DFT results

Ag4CuNiSn2 (space group Pmm2, #25) was studied in PW91, where its electronic DOS in a window of about ±0.2 eV centered on the Fermi energy equals 0.351 states/eV per atom. L12 TaCo3 was studied in DFT-PBEsol (remark: doubtful), where its electronic DOS in a window of about ±0.2 eV centered on the Fermi energy equals 0.913 states/eV per atom. Within optB86b-vdW, Co2ZrSnH6 (space group Amm2, #38) (treated as non-magnetic) is found to have an electronic DOS in a window of about ±0.2 eV centered on the Fermi energy of 0.489 states/eV per atom. Within MS2, Ca2CuO2Cl2 (space group I4/mmm, #139) is found to have an electronic DOS in a window of about ±0.2 eV centered on the Fermi energy of 0.114 states/eV per atom. Within optB86b-vdW, Au2AgSb (space group Amm2, #38) (remark: doubtful) is found to have an electronic DOS in a window of about ±0.2 eV centered on the Fermi energy of 0.320 states/eV per atom. Within DFT-PBEsol, FeB (space group Pnma, #62) (ferromagnetic) is found to have an electronic DOS in a window of about ±0.2 eV centered on the Fermi energy of 0.793 states/eV per atom, a spin polarization around the Fermi energy of -77.56 % and a maximum local spin moment of 1.161 μ_B. When FeB (Pnma) is measured, the ordered moment is 1.1 μB (for Fe, 4 K, magnetisation). Within DFT-PBE, a 2D sheet of MoSnS4 is found to have an electronic DOS in a window of about ±0.2 eV centered on the Fermi energy of 0.376 states/eV per atom. Within DFT-PBEsol, Co2NiSi6 (space group I4/mmm, #139) ((001) plane strained biaxially by +2.4%, remaining dimensions unchanged) is found to have an electronic DOS in a window of about ±0.2 eV centered on the Fermi energy of 0.259 states/eV per atom, a total energy per atom referenced to zero strain of 17.34 meV/atom and a mean in-plane normal stress in the tension-positive convention of 8.648 GPa. TiIrO4 (space group Cmmm, #65) (ε = +2% along [001], all other strain components zero) was studied in TPSS, where its electronic DOS in a window of about ±0.2 eV centered on the Fermi energy equals 0.381 states/eV per atom. Within rev-vdW-DF2, AgCuSn2 (space group P4mm, #99) is found to have an electronic DOS in a window of about ±0.2 eV centered on the Fermi energy of 0.444 states/eV per atom. Within DFT-r2SCAN, C15 Laves phase BaPd2 (space group Fd-3m) (+1.6% biaxial strain in the (001) plane) (remark: doubtful) is found to have an electronic DOS in a window of about ±0.2 eV centered on the Fermi energy of 0.175 states/eV per atom. B2 ZrRu was studied in DFT (LDA), where its electronic DOS in a window of about ±0.2 eV centered on the Fermi energy equals 0.306 states/eV per atom. Within DFT (LDA), TaMoTe4 (space group P-6m2, #187) is found to have an electronic DOS in a window of about ±0.2 eV centered on the Fermi energy of 0.562 states/eV per atom. Within DFT-PBE, TaVSe5 (space group I4mm, #107) is found to have an electronic DOS in a window of about ±0.2 eV centered on the Fermi energy of 0.642 states/eV per atom and a spin polarization around the Fermi energy of 7.74 %. Within DFT-PBE, HfTaSiGe (space group Pmmm, #47) is found to have an electronic DOS in a window of about ±0.2 eV centered on the Fermi energy of 0.416 states/eV per atom. Within DFT-PBEsol, CoIrAl2 (space group P4/mmm, #123) (lattice fixed to that of CoAgAl2) is found to have an electronic DOS in a window of about ±0.2 eV centered on the Fermi energy of 0.499 states/eV per atom, an unscreened plasma energy averaged over polarisation directions of 5.432 eV, an unscreened plasma energy in the basal plane of 4.878 eV, an unscreened plasma frequency along c of 6.397 eV, a direction-averaged ρλ of 10.26 10⁻¹⁶ Ω m² and a product of resistivity and electron mean free path in the ab plane of 13.33 10⁻¹⁶ Ω m². Within DFT-PBEsol, HfTi3Si4 (space group Pm, #6) (-2.4% axial strain in the [001] direction) is found to have an electronic DOS in a window of about ±0.2 eV centered on the Fermi energy of 0.284 states/eV per atom, a total energy per atom referenced to zero strain of 5.151 meV/atom and a uniaxial stress σ (positive in tension) of -4.406 GPa. CoPd2Si6 (space group Immm, #71) (2.5 GPa) was studied in DFT-r2SCAN, where its electronic DOS in a window of about ±0.2 eV centered on the Fermi energy equals 0.159 states/eV per atom. Within PBE+D3(BJ), Pt3SSe3Te2 (space group P3m1, #156) (remark: doubtful) is found to have an electronic DOS in a window of about ±0.2 eV centered on the Fermi energy of 0.303 states/eV per atom. Within DFT-PBEsol, W2GeSi3 (space group Amm2, #38) (-1.5% equibiaxial strain in (001)) is found to have an electronic DOS in a window of about ±0.2 eV centered on the Fermi energy of 0.127 states/eV per atom, a total energy per atom referenced to zero strain of 10.28 meV/atom and a mean in-plane normal stress in the tension-positive convention of -8.021 GPa. Within DFT-PBE, a 2D sheet of Y2C2IBr (uniaxial ΔL/L_0 = -1.5% along the in-plane direction orthogonal to a shortest lattice vector) (remark: doubtful: the k-mesh, or the interpolation on it, may be too coarse) is found to have an electronic DOS in a window of about ±0.2 eV centered on the Fermi energy of 0.299 states/eV per atom. Within DFT-PBEsol, InSn (space group R-3m, #166) is found to have an electronic DOS in a window of about ±0.2 eV centered on the Fermi energy of 0.474 states/eV per atom, a mean Fermi velocity ⟨v_F⟩ of 13.26 10⁵ m/s and a ΔE relative to C2/m of 1.73 meV/atom. Within DFT-PBE, IrCo (space group Pm) (-2% biaxial strain in the (010) plane) is found to have an electronic DOS in a window of about ±0.2 eV centered on the Fermi energy of 1.301 states/eV per atom, a spin polarization around the Fermi energy of -12.53 %, a maximum local spin moment of 1.602 μ_B, a total energy per atom referenced to zero strain of 17.83 meV/atom and a mean in-plane normal stress in the tension-positive convention of -11.39 GPa. Within LAK, RuZrTiN3 (space group P3m1, #156) is found to have an electronic DOS in a window of about ±0.2 eV centered on the Fermi energy of 0.372 states/eV per atom. ScMo2Cr (space group P2/m) (-2% biaxial strain in the (100) plane) was studied in DFT-PBEsol, where its electronic DOS in a window of about ±0.2 eV centered on the Fermi energy equals 1.063 states/eV per atom, its mean Fermi velocity ⟨v_F⟩ equals 3.517 10⁵ m/s, its total energy per atom referenced to zero strain equals 9.362 meV/atom and its mean in-plane normal stress in the tension-positive convention equals -4.880 GPa. MnCo2 (space group P-3m1, #164) was studied in PW91, where its electronic DOS in a window of about ±0.2 eV centered on the Fermi energy equals 1.477 states/eV per atom and its mean Fermi velocity ⟨v_F⟩ equals 2.979 10⁵ m/s. Hf2CdP2 (space group P4mm, #99) (10 GPa) was studied in revPBE, where its electronic DOS in a window of about ±0.2 eV centered on the Fermi energy equals 0.502 states/eV per atom. Within DFT-PBE, Nb2B (space group P-3m1, #164) (lattice fixed to that of Nb2C) is found to have an electronic DOS in a window of about ±0.2 eV centered on the Fermi energy of 0.609 states/eV per atom and a mean Fermi velocity ⟨v_F⟩ of 4.184 10⁵ m/s. TaNbCN (space group Pmm2, #25) (+3% axial strain in the [010] direction) was studied in DFT-PBE, where its electronic DOS in a window of about ±0.2 eV centered on the Fermi energy equals 0.567 states/eV per atom, its mean Fermi velocity ⟨v_F⟩ equals 3.496 10⁵ m/s, its total energy per atom referenced to zero strain equals 13.61 meV/atom and its uniaxial stress σ (positive in tension) equals 12.60 GPa. Within PBE+D3, Ga2NAs (space group P3m1, #156) (-0.5% equibiaxial strain in (10-10)) is found to have an electronic DOS in a window of about ±0.2 eV centered on the Fermi energy of 0.142 states/eV per atom, a total energy per atom referenced to zero strain of 0.448 meV/atom and a mean in-plane normal stress in the tension-positive convention of -0.902 GPa. MnFeCoNi (space group Pmm2) was studied in WC, where its electronic DOS in a window of about ±0.2 eV centered on the Fermi energy equals 1.188 states/eV per atom, its mean Fermi velocity ⟨v_F⟩ equals 2.298 10⁵ m/s, its spin polarization around the Fermi energy equals 30.53 % and its maximum local spin moment equals 2.072 μ_B. LaNdH6 (space group R-3m, #166) (-3% axial strain in the [11-20] direction) was studied in DFT (LDA) (remark: doubtful), where its electronic DOS in a window of about ±0.2 eV centered on the Fermi energy equals 0.804 states/eV per atom and its spin polarization around the Fermi energy equals 96.90 %.